DFT results

When Sn2AsPCl2 (Pm) is calculated with MACE-MPA-0+D3(BJ) (machine-learned potential), the formation energy is -0.46 eV/atom.
We ran HSE06@PBE on a (0001)-oriented slab of Ge3N4 (ca. 8 Å thick, outermost nitrogen exchanged for antimony) and found that its calculated band gap is 1.36 eV.
We ran PBE+D3 on a neutral Al-on-Sb antisite (next to 3 Al and 1 Ga) in Ga2Al3As3Sb2 (P1) (30-atom cell, from the pure elements) (remark: doubtful: it includes the strain energy of another functional's geometry) and found that its formation energy is 2.24 eV.
When RhCo (P-6m2) is calculated with LDA (VWN), the magnetic moment is 1.07 μB/atom.
We ran DFT (PBEsol) on silicon incorporated on the gallium sublattice (site 2 of 2) in indium gallium aluminum phosphide (InGa2Al3P6) (Pm) (substituted fraction x = 1/4) (remark: doubtful) and found that its substitution energy is 1.28 eV.
We ran optB88-vdW on cuprite-type Ag2O (Pn-3m) and found that its calculated widest gap near the Fermi level is 0.203 eV and its calculated gap between filled and empty levels is 0.203 eV. Measurements on it find a band gap of 1.2 eV.
When a neutral Cd vacancy in Mg3CdS4 (R3m) (under -1.5% of biaxial strain in the (111) plane, 32-atom cell) is calculated with DFT (PBEsol), the calculated widest gap near the Fermi level is 2.541 eV and the calculated gap between filled and empty levels is 0.000 eV.
When a sheet of 1T-HfS2 (P-3m1) (5 layers) is calculated with PBE0@PBE, the calculated band gap is 2.56 eV. In the lab, bulk HfS2 (P-3m1) shows a band gap of 2.02 eV (300 K, transmittance and thermoreflectance).
We ran HSE06@PBE on a sheet of Bi2Sb2SeTe5 (Pm) (2 layers) and found that its calculated smallest direct gap is 0.775 eV.
We ran DFT (PBE) on In3Ga2P3As2 (Cm) and found that its mean distance from Ga to its 4 nearest neighbours is 2.460 Å.
We ran DFT (PBEsol) on a bcc Fe(110) slab (9.9 Å thick layer) and found that its density of states within about 0.2 eV of the Fermi level is 1.151 states/eV per atom, its spin polarisation near the Fermi level is 21.54 % and its largest spin moment on one atom is 2.431 μB.
When the (111) surface of LuGa3 (Pm-3m) (7.2 Å film) is calculated with DFT (PBEsol), the surface energy is 1.18 J/m2.